Calculations on AlGa₂ (Fd-3m) with DFT (r2SCAN) yield an electronic DOS in a window of about ±0.2 eV centered on the Fermi energy of 0.370 states/eV per atom.
Calculations on Sr₂Al₂Si₂P₅N (P1) with DFT (r2SCAN) yield an average ε_∞ of 8.081 and a n_∞ (orientational average) of 2.843.
With SevenNet-l3i5 (machine-learned potential), we obtain for MoRh₂ (Cmcm) a frequency of the lowest Γ-point optical mode (negative values denote imaginary frequencies) of 88.74 cm^-1.
With DFT (PBEsol), we obtain for Na₃Sr₃Zn₃Bi₂As (Imm2) a G_VRH of 15.71 GPa, a Young's modulus (Voigt–Reuss–Hill average) of 40.19 GPa, a maximum zone-centre phonon frequency ω_max of the modelled cell of 166.2 cm^-1, a ΔH_mix relative to NaSrZnBi (F-43m) and NaSrZnAs (F-43m) of -6.789 meV per atom, a Voigt-Reuss-Hill Poisson ratio ν_VRH of 0.279 and a longitudinal wave speed c_L in a polycrystal of 3.133 km s⁻¹.
With HSE06@PBE, we obtain for ordered CdTe₀.₇₅Se₀.₂₅ (P-43m) a calculated band gap of 1.31 eV.
With GFN1-xTB (tight binding), we obtain for SiC (Cmmm) ((001) in-plane biaxial strain of +0.8%) a volume per atom of 15.5 Å^3/atom. In the lab, unstrained SiC (R3m) shows a volume of 10.36 Å³/atom (diffraction).
With HISS, we obtain for GaBNSb (P3m1) ((0001) in-plane biaxial strain of +2.4%) a calculated band gap of 0.00 eV.
Calculations on ordered In₀.₃₇₅Ga₀.₆₂₅Sb (P3m1) with DFT (r2SCAN) yield a volume per atom of 31.2 Å^3/atom.
Calculations on Mo₄WRu (P4/mmm) (constrained to the Ta₄WRu lattice) with optB88-vdW yield an electronic DOS in a window of about ±0.2 eV centered on the Fermi energy of 1.083 states/eV per atom.
With DFT (LDA), we obtain for HfTi₂GeO₈ (C2/m) (remark: doubtful: it includes the strain energy of another functional's geometry) a formation energy per atom of -3.17 eV/atom.
With MACE-MPA-0 (machine-learned potential), we obtain for TiRhP (P-62m) a B_0 of 175 GPa.
Calculations on LiSrCuClF₅ (P1) with HISS (remark: doubtful) yield an electron band mass of 2.81 mₑ.
With HISS+SOC, we obtain for Ta₃Nb₄ (I4/mmm) ((001) in-plane biaxial strain of -1.6%) a volume per atom of 17.7 Å^3/atom.
Calculations on Y₆NbO₁₂ (R-3) with optB86b-vdW yield an electronic DOS in a window of about ±0.4 eV centered on the Fermi energy of 0.610 states/eV per atom.
Calculations on OsHCl₆ (C2/m) (at a pressure of 2 GPa) with rVV10 (remark: doubtful: differences from other cells or methods may come from unequal k-meshes, smearings or other settings) yield a maximum local spin moment of 1.454 Bohr magnetons.
With hybrid DFT (HSE06), we obtain for Bi2O2S (P-3m1) a frequency of the lowest Γ-point optical mode (negative values denote imaginary frequencies) of 66.22 cm^-1.
Calculations on Rh6SnSb (Fm-3m) with PET-OMat-S (machine-learned potential) yield a formation energy per atom of -0.24 eV/atom.
Calculations on SrSn2S3 (P-3m1) with DFT (PBEsol) yield a stiffness matrix element C13 of 45.95 GPa, a stiffness matrix element C33 of 86.80 GPa, a stiffness matrix element C44 of 47.73 GPa, a Voigt-Reuss-Hill Poisson ratio ν_VRH of 0.272, a longitudinal wave speed c_L in a polycrystal of 4.654 km s⁻¹ and a v_t (polycrystal) of 2.605 km s⁻¹.
Calculations on PdCu₃ (I4/mmm) with r2SCAN+SOC yield a volume per atom of 12.4 Å^3/atom. Measurements on PdCu3 (P4/mmm) find a volume of 12.50 Å³/atom (diffraction).
Calculations on Sn₃N₄ (Pnma) with DFT (LDA) yield an electron band mass of 0.10 mₑ.
With evGW0@r2SCAN, we obtain for MgSiO₃ (Ibam) (applied [001]–[010] shear of +1.12%) a calculated band gap of 7.61 eV. Experimentally, unstrained MgSiO3 (enstatite, Pbca) has a band gap of 8.8 eV (300 K, normal-incidence specular reflectance).
With DFT (r2SCAN), we obtain for KMgPCl₆ (P312) (remark: without LO-TO splitting) a highest Γ-point phonon frequency of 366 cm^-1.
With PET-OMAD-S+D3(BJ) (machine-learned potential), we obtain for H₃SI (R3m) a volume per atom of 16.2 Å^3/atom.
Calculations on Ru₂ZrGe (P4/mmm) with PET-OMat-S (machine-learned potential) yield a volume per atom of 15.5 Å^3/atom.